Ag13OsO6 (Fm-3c): theory against experiment

Volume. Calculations give 14.38 Å³/atom with DFT (r2SCAN). In the lab it is 14.28 Å³/atom (diffraction).